[TPSS] Y4HfN5 (I4/m): DOS near EF (about ±0.4 eV) = 0.138 states/eV per atom
[SOGGA] Pb5Sn2S7 (P-1), (010) surface, 13.0 Å film: valence band maximum below the vacuum level = 4.3 eV
[SevenNet-l3i5 (machine-learned potential)] Sc2Pt8As (P4/mmm), neutral Pt vacancy (V(Pt)) (site 3 of 3), vs. pure elements, 33 atoms/cell: formation energy = 0.8 eV
[HISS] La2AgAu3Sn4 (P-4m2), neutral La vacancy (V(La)), 30-atom simulation cell: DOS near EF (about ±0.4 eV) = 0.319 states/eV per atom
[HISS] In3Sn (111) surface (Pm-3m), 10.8 Å thin film (remark: doubtful: it includes the strain energy of another functional's geometry): E_surf = 0.4 J/m2
[PBEsol] ordered PbS0.2Te0.8 (C2/m), Bi on the Pb site (Bi(Pb)) (next to 6 Te), 1 of 15 replaced: substitution energy = 0.8 eV
[vdW-DF2] Si4SeS3 (C2): Γ-point frequency of the computational cell's topmost phonon branch = 511.3 cm^-1, enthalpy of mixing ΔH_mix from the C2/m end members SiS and SiSe = 1.652 meV/atom
[r2SCAN] BaSb2B2O7 (R32), Ge substituting for Sb, 1 in 8: unit cell dimension a = 5.087 Å, lattice parameter c = 22.05 Å, average distance from the dopant site to its 3 nearest neighbors = 1.773 Å, lattice volume change on a per-atom basis = -0.479 %
[GFN1-xTB (tight binding)] Bi2Te3 (Cm): average volume per atom = 30 Å^3/atom [lab value: Bi2Te3 (R-3m): volume 33.87 Å³/atom (diffraction)]
[LAK] WMoCuAl5 (P4/mmm): DOS near EF (about ±0.4 eV) = 0.104 states/eV per atom
[HSE06] Tl2RuCl2Br4 (001) surface (C2/m), 11.7 Å thin film (remark: doubtful: it includes the strain energy of another functional's geometry): E_surf = 0.0 J/m2
[r2SCAN+rVV10] PtPdF5 (C2/c), Ir substituting for Pt, 1 in 4: spin polarisation near the Fermi level = -12.81 %, largest atomic spin magnetic moment = 1.089 Bohr magnetons
[HSE12] In2GaAs3 (R3), Fe substituting for Ga (site 1 of 2), 1 in 4: calculated largest spacing between adjacent energy levels near the Fermi level = 0.878 eV, calculated energy gap between occupied and unoccupied states = 0.878 eV, net spin magnetization integrated over the cell = 5 Bohr magnetons, largest atomic spin magnetic moment = 3.928 Bohr magnetons
[r2SCAN] CsPbCl2Br (100) surface (P4/mbm), 7.7 Å thin film: E_surf = 0.1 J/m2
[r2SCAN] FeAl3Si2 (I4cm), neutral Fe vacancy (V(Fe)), 24-atom simulation cell: DOS near EF (about ±0.4 eV) = 0.316 states/eV per atom
[LDA] TiTaMnIr, (110) film, about 9 Å thick, with Pd for the outermost Ir: work function = 4.7 eV